Simulation summary

Calculations on the (100) surface of B2 TiOs in Pm-3m with r2SCAN yield a surface energy σ of 3.44 J/m^2.
Calculations on Ca3Al2O6(001) surface in I4/mmm, no. 139 (slab: large) with the study of adsorption in HSE06+D4 (starting from r²SCAN's structures) (remark: at this coverage) yield an adsorption energy ΔE_F calculated with HSE06+D4 of 1.30 eV.
Calculations on the (100) surface of Cs2PtAs2 in Cmcm with HSE06, as a correction to r²SCAN yield an ionization energy (HSE06) of 2.82 eV and a HSE06 electron affinity of 1.26 eV.
With r2SCAN, we obtain for Sc6Al2N in Fm-3m a bulk modulus B_0 of 83 GPa.
Calculations on CeHgV2O8 in I-4m2, no. 119 with r2SCAN yield a formation energy of -2.47 eV atom⁻¹.
With r2SCAN, we obtain for Ca2TiRuO6(11-3) surface in P21/c, no. 14 a surface energy σ of 1.32 J/m^2.
Calculations on LaPd3Pt2 in Cmmm, no. 65 with LDA yield a shear modulus G of 71 GPa and a tensile modulus of 189 GPa.
Calculations on BiF3(10-11) surface in P-3c1, no. 165 with r2SCAN yield a surface energy σ of 0.49 J/m^2.
With r2SCAN, we obtain for La2TlN(111) surface in Cmcm, no. 63 a surface energy σ of 0.82 J/m^2.
Calculations on interstitial H in MgHgSi2As4 in I-4 with r²SCAN, against HSE06's band edges yield a defect donor level below the conduction band edge of 0.45 eV, an energy separation between the deepest defect level and the nearest band edge of 0.45 eV, an acceptor charge transition level referenced to the VBM of 1.03 eV and a defect formation energy of interstitial hydrogen in the +1 charge state for E_F at the top of the valence band of 0.65 eV.
Calculations on La5C2I9 in P-1, no. 2 with HSE06 yield a computed E_g of 2.00 eV.
Calculations on cubic As4O6 with r2SCAN yield an atomic volume of 17.7 A^3/atom. Experimentally, it has a volume of 16.97 Å³/atom (295 K, diffraction).